Computed values

Q: What does PET-OMAD-S (machine-learned potential) give for CdSiAs2 (P-4m2)?
A: The energy of formation is -0.02 eV per atom.
In the lab, CdSiAs2 (I-42d) shows a formation enthalpy of -74.5 kJ/mol.

Task: estimate the HSE06 result for RbBiS2 (R3m) (in the unit cell of CsBiS2).
Answer: calculated band gap 2.01 eV
As measured, unstrained RbBiS2 (R-3m) has a band gap of 1.36 eV (300 K, thermal gap).

Task: estimate the r2SCAN result for GeO2 (Pna21) (+1% [100] uniaxial strain).
Answer: lattice constant a 5.198 Å, lattice constant b 7.095 Å, lattice constant c 5.049 Å, density 3.732 g/cm³ and mean transverse strain -0.181 %
When unstrained GeO2 (amorphous) is measured, the density is 3.63 g/cm³ (290 K).

Q: What does N12 give for YCuNiB2C (I-4m2)?
A: The energy of formation is -0.42 eV per atom.

Task: estimate the r2SCAN result for AgCs2AlF6 (Fm-3m).
Answer: lowest optical phonon at the zone centre (negative if imaginary) 79.05 cm⁻¹, mean lattice thermal conductivity at 300 K 1.873 W/(m K) and mean lattice thermal conductivity at 300 K with a single isotope of each element 1.874 W/(m K)

Q: What does LDA give for CaAuLi (Imm2) (remark: without LO-TO splitting)?
A: The top optical phonon is 407 cm⁻¹.

Q: What does r2SCAN+D3(BJ) give for Re3S4SeTe (Cm)?
A: The density is 8.525 g/cm³, the mean distance to the nearest neighbour is 2.409 Å, the lattice constant a is 12.79 Å, the lattice constant b is 3.203 Å, the lattice constant c is 9.909 Å and the β of the conventional cell is 121.0 °.

Task: estimate the HSE06 result for Cs2VI3F (Immm) (+3% uniaxial strain along [010]).
Answer: volume 38.3 Å³ per atom